Calculated properties

We ran DFT (r2SCAN) on the CsTiO(OH)3 (0001) surface (R-3m) and found that its surface energy per unit area is 0.20 J/m^2.

We ran HSE06 (on a learned potential's structures, which DFT didn't relax again where its forces were small, with any size correction from that potential's own relaxations, and in HSE06's lattice) on MgNb2O6 (I4_1/amd) (ion: Mg, by: vacancy, directions: 1) and found that its Mg vacancy migration barrier along the lowest-energy path (HSE06) is 1.50 eV.

We ran DFT (r2SCAN) on Hf2ZrO6 (P2_1/c) and found that its net spin moment is 0.00 μB per atom.

When Li8PbHg4Sn3Te16 (P-4) is calculated with r2SCAN+rVV10, the E_form is -0.53 eV atom⁻¹.

We ran DFT (r2SCAN) on a neutral Ge vacancy in GeTa2O6 (Cc) (Ge-rich) and found that its formation energy is 1.81 eV.

We ran DFT (r2SCAN) on BaTaO3 (Pn-3) (remark: the magnetic order is undecided) and found that its maximum on-site magnetic moment is 0.07 μB, its saturation magnetic polarisation Js is 0.05 T and its modulus of the electron spin polarization P(EF) is 99 %.

We ran DFT (r2SCAN) on Ti4NiCd4 (I4/mmm) and found that its E_form is 0.00 eV atom⁻¹.

We ran DFT (r2SCAN) on LiTa3S6 (P6_322) and found that its E_form is -1.34 eV atom⁻¹.

We ran r2SCAN+D4 on monoclinic As2Se3 (P2_1/c) and found that its calculated energy gap is 1.58 eV. Experimentally, it has a band gap of 2.1 eV (crystalline).

We ran r2SCAN+D4 on the Sb7Te (01-15) surface (R3m) and found that its surface energy per unit area is 0.32 J/m^2.

We ran DFT (r2SCAN) on BiBO3 (P2_13) and found that its volume per atom is 13.5 Å^3/atom. Experimentally, BiBO3 (P21/c) has a volume of 13.07 Å³/atom (diffraction).

We ran r2SCAN+rVV10 on AgAlI3Br (Pnma) and found that its net spin moment is 0.00 μB per atom.

We ran DFT (r2SCAN) on SnGeO4 (Cmmm) and found that its volume per atom is 10.7 Å^3/atom.

When CsLi2ScO3 (Ama2) is calculated with DFT (r2SCAN), the net spin moment is 0.00 μB per atom.

We ran RPBE on the CaLaCoNiAl4 (001) surface (P2_1/m) and found that its Ead of N using RPBE is -1.04 eV.

When ScZr3N (Pm-3m) is calculated with DFT (r2SCAN), the E_surf for the lowest-energy termination of the most easily formed face in the N-rich limit is 1.45 J/m^2 and the work function of the most stable termination of the lowest-energy surface in the N-rich limit is 3.27 eV.